Simulation summary

With PET-OMAD-S (machine-learned potential), we obtain for NaTlSb2Se4 (C2/m) a bulk elastic modulus of 38 GPa.
Calculations on Cu3Au-type NbIr3 with DFT (PBE) yield a bulk elastic modulus of 321 GPa.
Calculations on NaLiAg2Se2 (P4mm) with DFT (PBEsol) yield a bulk elastic modulus of 43 GPa.
Calculations on TiMo (Cmmm) with PET-OMat-S (machine-learned potential) yield a bulk elastic modulus of 171 GPa.
Calculations on Ge11Si (Cm) with PET-OMat-S (machine-learned potential) yield a bulk elastic modulus of 58 GPa.
Calculations on InGaSSe (P-6m2) with PBE+D3(BJ) yield a bulk elastic modulus of 30 GPa.
Calculations on ordered Cd0.25Hg0.5Zn0.25Te (Pmm2) with DFT (PBE) yield a bulk elastic modulus of 36 GPa.
With MACE-MPA-0 (machine-learned potential), we obtain for TiWCo4 (F-43m) a bulk elastic modulus of 209 GPa.
With MACE-MPA-0 (machine-learned potential), we obtain for ordered In0.75Ga0.25P (Pmm2) a bulk elastic modulus of 70 GPa.
With SevenNet-0 (machine-learned potential), we obtain for BaSr2Nb3O9 (P-3m1) a bulk elastic modulus of 171 GPa.
With CHGNet 0.3.0 (machine-learned potential), we obtain for IrSn2 (Fm-3m) a bulk elastic modulus of 111 GPa.
Calculations on ordered Sn1.5Ge1.5N4 (R-3m) with MACE-MPA-0 (machine-learned potential) yield a bulk elastic modulus of 180 GPa.
Calculations on Sc2LuAlO6 (P-6m2) with MACE-MPA-0 (machine-learned potential) yield a bulk elastic modulus of 160 GPa.
Calculations on MgCdZn2O4 (P1) with MACE-MPA-0 (machine-learned potential) yield a bulk elastic modulus of 96 GPa.
With MACE-MPA-0+D3(BJ) (machine-learned potential), we obtain for GaYO3 (P3m1) a bulk elastic modulus of 97 GPa.
Calculations on ordered SnCd0.5Zn0.5O2 (P4/mmm) with SevenNet-0 (machine-learned potential) yield a bulk elastic modulus of 119 GPa.
Calculations on Sn2Si (P3m1) with GFN1-xTB (tight binding) yield a bulk elastic modulus of 60 GPa.
Calculations on MgZn5O6 (R3) with DFT (PBEsol) yield a bulk elastic modulus of 141 GPa.
With DFT (PBE), we obtain for ordered Cd0.2Hg0.8S (I-4m2) a bulk elastic modulus of 51 GPa.
With PET-OMat-S (machine-learned potential), we obtain for FePtNi2 (R-3m) a bulk elastic modulus of 199 GPa.
With SevenNet-0 (machine-learned potential), we obtain for ordered PbTi0.5Hf0.5O3 (P4/mmm) a bulk elastic modulus of 171 GPa.
Calculations on SnSi5 (Cmc21) with SevenNet-l3i5 (machine-learned potential) yield a bulk elastic modulus of 62 GPa.
With DFT-LDA, we obtain for CdCl2-type nickel chloride a bulk elastic modulus of 40 GPa. In experiments on it, the bulk modulus is 25.3 GPa.
With r2SCAN+D3(BJ), we obtain for Ba2AlTaO6 (Fm-3m) (started as C2/m) a bulk elastic modulus of 182 GPa.
With PET-OMat-S (machine-learned potential), we obtain for copper indium telluride (R-3m) a bulk elastic modulus of 57 GPa. Experiment gives CuInTe2 (I-42d) a bulk modulus of 45.4 GPa.
Calculations on sulfur (P3121) with r2SCAN meta-GGA yield a bulk elastic modulus of 12 GPa. As measured, S (Fddd) has a bulk modulus of 7.8 GPa (298 K).
With PET-OMat-S (machine-learned potential), we obtain for CuCoSeTe (R3m) a bulk elastic modulus of 83 GPa.
Calculations on beta-magnesium chloride (P-3m1) with PBE+rVV10L yield a bulk elastic modulus of 17 GPa.
With MACE-MPA-0 (machine-learned potential), we obtain for WCr3O8 (Pm) a bulk elastic modulus of 113 GPa.
With PET-OMat-S (machine-learned potential), we obtain for ordered IrGe0.25Si0.75 (R3) a bulk elastic modulus of 227 GPa.
Calculations on Au (Fm-3m) with DFT-LDA yield a bulk elastic modulus of 193 GPa. Measurements on it find a bulk modulus of 166 GPa (approximate).
With DFT (PBE), we obtain for 2H-silicon carbide (P63mc) a bulk elastic modulus of 213 GPa. Experiment gives SiC (β (cubic), F-43m) a bulk modulus of 224 GPa.